Computed values

Task: estimate the r²SCAN+rVV10 result for CsCuMnTe2 (space group I-4m2).
Answer: volume 29.6 A^3/atom

Task: estimate the DFT-r2SCAN result for AuIrTh (space group #139).
Answer: volume 21.4 A^3/atom

Task: estimate the r²SCAN+rVV10 result for Li3LuF6 (space group C2/m).
Answer: volume 10.8 A^3/atom

Task: estimate the r²SCAN+U result for CoF6LiNa2 (space group #87).
Answer: volume 10.5 A^3/atom

Q: What does r²SCAN+rVV10 give for SiCH2Br2 (space group #40)?
A: The volume is 18.9 A^3/atom.

Task: estimate the DFT-r2SCAN result for O6ReW (space group #225).
Answer: volume 13.4 A^3/atom

Task: estimate the DFT-PBE result for NaPd2Zn3 (space group P6/mmm).
Answer: volume 17.8 A^3/atom

Q: What does r²SCAN+rVV10 give for KICl2 (space group P4/mmm)?
A: The volume is 34.4 A^3/atom.
Experiment gives KICl2 (P21/c) a volume of 33.47 Å³/atom (diffraction).

Q: What does r²SCAN+rVV10 give for SnP2Se6 (space group Fdd2)?
A: The volume is 28.7 A^3/atom.

Task: estimate the DFT-r2SCAN result for Mn5Si3-type Si3Zr5.
Answer: volume 19.3 A^3/atom
As measured, Si3Zr5 (P63/mcm) has a volume of 18.71 Å³/atom (diffraction).

Q: What does DFT-r2SCAN give for hafnium monosulfide (HfS) (space group #194)?
A: The volume is 17.4 A^3/atom.

Task: estimate the DFT-PBE result for CoIn5Th (space group #123).
Answer: volume 23.7 A^3/atom

Q: What does optB88-vdW give for NbTe2Tl (space group #187)?
A: The volume is 30.6 A^3/atom.

Q: What does DFT-PBEsol give for lanthanum nickel borocarbide (LaNi2B2C) (space group #139)?
A: The volume is 11.4 A^3/atom.

Q: What does DFT-HSE06 give for AsCuZn (space group #216)?
A: The volume is 17.0 A^3/atom.

Q: What does r²SCAN+rVV10 give for AgLiS3Sn (space group #9)?
A: The volume is 22.7 A^3/atom.

Q: What does DFT-r2SCAN give for Hf2Ir3NZr3 (space group #193)?
A: The volume is 17.0 A^3/atom.

Q: What does DFT-r2SCAN give for CdCeN2 (space group #156)?
A: The volume is 16.1 A^3/atom.

Q: What does r²SCAN+rVV10 give for As2BK3 (space group #15)?
A: The volume is 31.6 A^3/atom.

Task: estimate the DFT-r2SCAN result for C4MoSc2Ta (space group #10).
Answer: volume 11.4 A^3/atom

Task: estimate the DFT-PBE result for Al2NbPt (space group #225).
Answer: volume 15.6 A^3/atom

Q: What does DFT-r2SCAN give for Sc4NiPt3 (space group Im-3m)?
A: The volume is 17.3 A^3/atom.

Q: What does DFT-HSE06 give for CuITeZn (space group #160)?
A: The volume is 28.9 A^3/atom.

Q: What does DFT-r2SCAN give for S7Te (space group #8)?
A: The volume is 31.4 A^3/atom.

Q: What does DFT-r2SCAN give for CsMoAsO6 (space group Ima2)?
A: The volume is 13.7 A^3/atom.

Task: estimate the DFT-r2SCAN result for MgRh4ScTl2 (space group #123).
Answer: volume 16.4 A^3/atom

Task: estimate the DFT-r2SCAN result for BBa3O3P (space group #194).
Answer: volume 22.4 A^3/atom
When it is measured, the volume is 22.13 Å³/atom (diffraction).

Q: What does DFT-r2SCAN give for thulium oxyselenide (Tm2O2Se) (space group #164)?
A: The volume is 16.4 A^3/atom.

Q: What does r²SCAN+rVV10 give for zinc nitrate (Zn(NO3)2) (space group #205)?
A: The volume is 11.4 A^3/atom.

Q: What does r²SCAN+rVV10 give for BrClLa (space group #129)?
A: The volume is 26.8 A^3/atom.

Task: estimate the DFT-r2SCAN result for IrPbTi6 (space group #200).
Answer: volume 16.9 A^3/atom

Q: What does DFT-r2SCAN give for B2 AuZn?
A: The volume is 15.6 A^3/atom.
Experimentally, it has a volume of 15.48 Å³/atom (diffraction).